DFT results

intermetallic Mn3Ni2Pt3 [Immm] was studied in DFT (r2SCAN), where its volume equals 13.6 Å³ per atom.
calcium magnesium silicide (Ca7Mg6Si14) [P6/mmm] was studied in DFT (r2SCAN), where its volume equals 22.5 Å³ per atom.
Ac5GaTe8 [I-4] was studied in r2SCAN+rVV10, where its volume equals 35.1 Å³ per atom.
barium erbium ruthenium oxide (Ba3ErRu2O9) [P63/mmc] was studied in DFT (r2SCAN), where its volume equals 14.4 Å³ per atom. Experiment gives it a volume of 14.43 Å³/atom (diffraction).
CsAlGeSe3 [Cmcm] was studied in r2SCAN+rVV10, where its volume equals 29.0 Å³ per atom.
As2BrO10Y5 [C2/m] was studied in DFT (r2SCAN), where its volume equals 14.6 Å³ per atom.
Within DFT (r2SCAN), tantalum molybdenum silicide (TaMoSi) [P-62m] is found to have a volume of 15.2 Å³ per atom.
Within DFT (r2SCAN), intermetallic Mo2Ga4Al3 [C2/m] is found to have a volume of 14.9 Å³ per atom.
thallium protactinium telluride (Tl5PaTe5) [C2/m] was studied in r2SCAN+rVV10, where its volume equals 37.9 Å³ per atom.
Within DFT (r2SCAN), CSeTi2 [R3m] is found to have a volume of 13.4 Å³ per atom.
Ta3NbV8 [P3m1] was studied in DFT (r2SCAN), where its volume equals 14.9 Å³ per atom.
Within DFT (r2SCAN), niobium rhodium telluride (Nb2RhTe4) [C2/m] is found to have a volume of 23.3 Å³ per atom.